DFT results

[MEAM (force field)] TiNi4Al5 (space group P4/mmm) (remark: doubtful: it relaxed to a cell whose proportions differ from the given one's by over 8%): elastic constant C44 = 104.7 GPa, νH = 0.282, speed of sound (longitudinal, polycrystalline) = 6.958 km s⁻¹, aggregate shear-wave velocity VS = 3.832 km s⁻¹, θD from elastic constants = 541.5 K
[MACE-MPA-0 (machine-learned potential)] YSiO (space group R-3m): elastic constant C44 = 56.08 GPa, νH = 0.263, speed of sound (longitudinal, polycrystalline) = 6.403 km s⁻¹, aggregate shear-wave velocity VS = 3.632 km s⁻¹, θD from elastic constants = 465.1 K
[EAM (force field)] Pd3Co4Fe3 (space group P3m1): elastic constant C44 = 43.66 GPa, νH = 0.354
[MACE-MPA-0 (machine-learned potential)] AuAgIn (space group I4mm): elastic constant C44 = 23.53 GPa, νH = 0.415
[EAM (force field)] Ag3Cu7 (space group R-3m): elastic constant C44 = 31.42 GPa, νH = 0.383
[DFT-PBEsol] CuBaAs (space group I4_1md): elastic constant C44 = 33.45 GPa, νH = 0.249, speed of sound (longitudinal, polycrystalline) = 4.086 km s⁻¹, aggregate shear-wave velocity VS = 2.362 km s⁻¹, θD from elastic constants = 270.0 K
[EAM (force field)] Pd5Fe4 (space group I4/mmm): elastic constant C44 = 84.62 GPa, νH = 0.359, speed of sound (longitudinal, polycrystalline) = 4.960 km s⁻¹, aggregate shear-wave velocity VS = 2.328 km s⁻¹, θD from elastic constants = 328.2 K
[EAM (force field)] CoFe6 (space group R-3): elastic constant C44 = 66.78 GPa, νH = 0.307, speed of sound (longitudinal, polycrystalline) = 5.900 km s⁻¹, aggregate shear-wave velocity VS = 3.111 km s⁻¹, θD from elastic constants = 457.1 K
[DFT-PBEsol] LiNbO3-type SnZnO3: elastic constant C44 = 73.18 GPa, νH = 0.316, speed of sound (longitudinal, polycrystalline) = 6.495 km s⁻¹, aggregate shear-wave velocity VS = 3.370 km s⁻¹, θD from elastic constants = 501.4 K
[PET-OMat-S (machine-learned potential)] AgNiCaGe (space group P4/nmm): elastic constant C44 = 8.22 GPa, νH = 0.375, speed of sound (longitudinal, polycrystalline) = 3.552 km s⁻¹, aggregate shear-wave velocity VS = 1.590 km s⁻¹, θD from elastic constants = 196.3 K
[PET-OMat-S (machine-learned potential)] Sn3Ni2 (space group P6_3/mmc): elastic constant C44 = 51.56 GPa, νH = 0.310, speed of sound (longitudinal, polycrystalline) = 4.264 km s⁻¹, aggregate shear-wave velocity VS = 2.239 km s⁻¹, θD from elastic constants = 278.6 K
[SevenNet-0 (machine-learned potential)] Co2Ag3Cu (space group P3m1): elastic constant C44 = 22.85 GPa, νH = 0.369, speed of sound (longitudinal, polycrystalline) = 4.159 km s⁻¹, aggregate shear-wave velocity VS = 1.894 km s⁻¹, θD from elastic constants = 259.2 K
[DFT-PBEsol] ZnCoIrZr (space group F-43m): elastic constant C44 = 95.42 GPa, νH = 0.349, speed of sound (longitudinal, polycrystalline) = 4.966 km s⁻¹, aggregate shear-wave velocity VS = 2.392 km s⁻¹, θD from elastic constants = 328.8 K
[MACE-MPA-0 (machine-learned potential)] GaMnTiC (space group P6_3mc): elastic constant C44 = 82.22 GPa, νH = 0.215, speed of sound (longitudinal, polycrystalline) = 6.039 km s⁻¹, aggregate shear-wave velocity VS = 3.639 km s⁻¹, θD from elastic constants = 519.3 K
[PET-OMat-S (machine-learned potential)] NiRhSi4 (space group R-3m): elastic constant C44 = 34.22 GPa, νH = 0.409, speed of sound (longitudinal, polycrystalline) = 6.017 km s⁻¹, aggregate shear-wave velocity VS = 2.356 km s⁻¹, θD from elastic constants = 327.5 K
[MACE-MPA-0 (machine-learned potential)] Ni4Co (space group I4/m): elastic constant C44 = 143.1 GPa, νH = 0.292, speed of sound (longitudinal, polycrystalline) = 6.365 km s⁻¹, aggregate shear-wave velocity VS = 3.451 km s⁻¹, θD from elastic constants = 516.1 K
[PET-MAD-S 1.6 (machine-learned potential)] Cu2BeBr4 (space group I-42m): elastic constant C44 = 19.24 GPa, νH = 0.318, speed of sound (longitudinal, polycrystalline) = 3.106 km s⁻¹, aggregate shear-wave velocity VS = 1.604 km s⁻¹, θD from elastic constants = 185.8 K
[DFT-PBEsol] chalcopyrite AgGaSe2 (space group I-42d): elastic constant C44 = 22.67 GPa, νH = 0.366, speed of sound (longitudinal, polycrystalline) = 3.889 km s⁻¹, aggregate shear-wave velocity VS = 1.786 km s⁻¹, θD from elastic constants = 206.5 K [measured: C44 = 21.2 GPa (inelastic neutron scattering), Debye temperature = 156 K (chalcopyrite)]
[MACE-MPA-0 (machine-learned potential)] Ni7Fe5Mn2 (space group P4/mmm): elastic constant C44 = 118.7 GPa, νH = 0.268
[MACE-MPA-0+D3(BJ) (machine-learned potential)] ordered In0.2Ga0.8P (space group R3m): elastic constant C44 = 32.98 GPa, νH = 0.294, estimated Vickers hardness (empirical correlation) = 5.748 GPa, speed of sound (longitudinal, polycrystalline) = 5.533 km s⁻¹, aggregate shear-wave velocity VS = 2.987 km s⁻¹, θD from elastic constants = 357.8 K
[SevenNet-l3i5 (machine-learned potential)] RhKF6 (space group R-3m): elastic constant C44 = 2.41 GPa, νH = 0.402, speed of sound (longitudinal, polycrystalline) = 2.437 km s⁻¹, aggregate shear-wave velocity VS = 0.985 km s⁻¹, θD from elastic constants = 132.4 K
[PET-MAD-S 1.6 (machine-learned potential)] Al7P4As3 (space group R3): elastic constant C44 = 38.89 GPa, frequency of the highest optical mode at Γ in the computed cell = 422.1 cm-1, νH = 0.251, estimated Vickers hardness (empirical correlation) = 6.640 GPa, speed of sound (longitudinal, polycrystalline) = 6.680 km s⁻¹, aggregate shear-wave velocity VS = 3.852 km s⁻¹
[SevenNet-0 (machine-learned potential)] TlLi2AsSe4 (space group I-42m) (remark: doubtful: it relaxed to a cell whose proportions differ from the given one's by over 8%): elastic constant C44 = 5.69 GPa, frequency of the highest optical mode at Γ in the computed cell = 255.3 cm-1, νH = 0.361, speed of sound (longitudinal, polycrystalline) = 2.263 km s⁻¹, aggregate shear-wave velocity VS = 1.054 km s⁻¹, θD from elastic constants = 119.7 K
[PET-MAD-S 1.6 (machine-learned potential)] LiKSe (space group P4/nmm): elastic constant C44 = 14.04 GPa, νH = 0.239, speed of sound (longitudinal, polycrystalline) = 4.047 km s⁻¹, aggregate shear-wave velocity VS = 2.371 km s⁻¹, θD from elastic constants = 269.7 K